First-principles data

Within PET-OMAD-S (machine-learned potential), monoclinic Pt$_{10}$WMo [C2/m] is found to have an isotropic aggregate V$_{S}$ of 2.138 km/s and a Debye temperature from elastic constants of 289.8 K. Mg2La4TlGaN2 [I4/mmm] was studied in PBEsol, where its isotropic aggregate V$_{S}$ equals 2.610 km/s and its Debye temperature from elastic constants equals 304.8 K. Within PBEsol, Au4Co3 [I4/mmm] is found to have an isotropic aggregate V$_{S}$ of 1.700 km/s and a Debye temperature from elastic constants of 235.4 K. W2AlInO8 [Cm] was studied in PET-OMat-S (machine-learned potential) (remark: doubtful: it relaxed to a cell whose proportions differ from the given one's by over 8%), where its isotropic aggregate V$_{S}$ equals 3.515 km/s and its Debye temperature from elastic constants equals 516.7 K. TaCu2 [I4/mmm] was studied in PBEsol, where its isotropic aggregate V$_{S}$ equals 2.030 km/s and its Debye temperature from elastic constants equals 286.2 K. tetragonal Ir$_{2}$V$_{5}$Nb [P$\bar{4}$m2] was studied in PET-MAD-S 1.6 (machine-learned potential), where its isotropic aggregate V$_{S}$ equals 3.228 km/s and its Debye temperature from elastic constants equals 442.0 K. monoclinic Sn$_{3}$La$_{4}$Ge [Cm] was studied in SevenNet-l3i5 (machine-learned potential), where its isotropic aggregate V$_{S}$ equals 1.669 km/s and its Debye temperature from elastic constants equals 177.4 K. K2AuBr3Cl [Amm2] was studied in HSE06, where its isotropic aggregate V$_{S}$ equals 1.245 km/s and its Debye temperature from elastic constants equals 127.2 K. Within SevenNet-l3i5 (machine-learned potential), Y3Se2SF3 [R32] is found to have an isotropic aggregate V$_{S}$ of 2.775 km/s and a Debye temperature from elastic constants of 352.8 K. Within PBEsol, monoclinic Sr$_{2}$As$_{2}$O$_{2}$S$_{3}$ [C2/m] is found to have an isotropic aggregate V$_{S}$ of 2.608 km/s and a Debye temperature from elastic constants of 318.9 K. Cr3Ru [Immm] was studied in HSE06, where its isotropic aggregate V$_{S}$ equals 4.096 km/s and its Debye temperature from elastic constants equals 597.5 K. orthorhombic CoBa$_{2}$O$_{3}$ [Immm] was studied in PBEsol, where its isotropic aggregate V$_{S}$ equals 2.410 km/s and its Debye temperature from elastic constants equals 317.9 K. Within PBEsol, monoclinic AgYTe$_{2}$ [P2/m] is found to have an isotropic aggregate V$_{S}$ of 1.664 km/s and a Debye temperature from elastic constants of 178.7 K. triclinic HgAu$_{2}$Cl$_{3}$I [P1] was studied in PBEsol (remark: doubtful: it relaxed to a cell whose proportions differ from the given one's by over 8%), where its isotropic aggregate V$_{S}$ equals 0.660 km/s and its Debye temperature from elastic constants equals 71.01 K. triclinic Tl$_{2}$MgCaBrCl$_{5}$ [P1] was studied in PBEsol, where its isotropic aggregate V$_{S}$ equals 1.524 km/s and its Debye temperature from elastic constants equals 170.7 K. Within PBEsol, tetragonal AlW$_{8}$C$_{3}$ [P422] is found to have an isotropic aggregate V$_{S}$ of 2.477 km/s and a Debye temperature from elastic constants of 356.9 K. Within SevenNet-l3i5 (machine-learned potential), monoclinic Al$_{6}$AgCuTi$_{4}$ [C2/m] is found to have an isotropic aggregate V$_{S}$ of 3.024 km/s and a Debye temperature from elastic constants of 401.5 K. Within SOGGA, monoclinic Ca$_{2}$SrBaS$_{8}$ [P2] is found to have an isotropic aggregate V$_{S}$ of 2.320 km/s and a Debye temperature from elastic constants of 267.5 K. monoclinic TiSnO$_{3}$ [P2$_{1}$/m] was studied in r²SCAN, where its isotropic aggregate V$_{S}$ equals 2.462 km/s and its Debye temperature from elastic constants equals 333.0 K. K4PbSe2SnTe2 [Pm] was studied in PET-OMat-S+D3(BJ) (machine-learned potential), where its isotropic aggregate V$_{S}$ equals 1.145 km/s and its Debye temperature from elastic constants equals 112.9 K. Within HSE06, Mg2Ge2PSb3 [C2] is found to have an isotropic aggregate V$_{S}$ of 2.368 km/s and a Debye temperature from elastic constants of 257.1 K. tetragonal PtNiSc$_{2}$Sb$_{2}$ [P$\bar{4}$m2] was studied in PBEsol, where its isotropic aggregate V$_{S}$ equals 2.771 km/s and its Debye temperature from elastic constants equals 340.1 K. Within PBEsol, Rb4Pd2Se3S [Cm] is found to have an isotropic aggregate V$_{S}$ of 1.734 km/s and a Debye temperature from elastic constants of 190.0 K. monoclinic SrCO$_{3}$ [P2$_{1}$/m] was studied in PBEsol, where its isotropic aggregate V$_{S}$ equals 2.723 km/s and its Debye temperature from elastic constants equals 383.9 K. In experiments on SrCO3 (Pnma), the transverse speed of sound is 2.8 km/s (isotropic average from Brillouin elastic constants). triclinic Zn$_{4}$Se$_{3}$SF$_{4}$ [P1] was studied in PBEsol, where its isotropic aggregate V$_{S}$ equals 1.520 km/s and its Debye temperature from elastic constants equals 183.1 K. Within PBEsol, orthorhombic Sn$_{2}$Ca$_{2}$SrBa [Pmn2$_{1}$] is found to have an isotropic aggregate V$_{S}$ of 2.148 km/s and a Debye temperature from elastic constants of 216.3 K. Within PBEsol, tetragonal AlNiPt$_{2}$Co$_{2}$ [P4mm] is found to have an isotropic aggregate V$_{S}$ of 2.780 km/s and a Debye temperature from elastic constants of 399.8 K. Ba2YK5S6 [C2/m] was studied in r²SCAN, where its isotropic aggregate V$_{S}$ equals 1.601 km/s and its Debye temperature from elastic constants equals 164.2 K. orthorhombic ZnCd$_{3}$S$_{2}$Te$_{2}$ [Pmm2] was studied in PBEsol, where its isotropic aggregate V$_{S}$ equals 1.784 km/s and its Debye temperature from elastic constants equals 197.7 K. Within PET-OMat-S+D3(BJ) (machine-learned potential), orthorhombic GaBAsSb [I2$_{1}$2$_{1}$2$_{1}$] is found to have an isotropic aggregate V$_{S}$ of 2.985 km/s and a Debye temperature from elastic constants of 361.9 K. triclinic La$_{3}$KCs$_{2}$Te$_{5}$Se [P1] was studied in PET-MAD-S 1.6 (machine-learned potential), where its isotropic aggregate V$_{S}$ equals 1.813 km/s and its Debye temperature from elastic constants equals 174.0 K. monoclinic Mo$_{10}$TiTa [C2/m] was studied in EAM (force field), where its isotropic aggregate V$_{S}$ equals 3.280 km/s and its Debye temperature from elastic constants equals 433.9 K.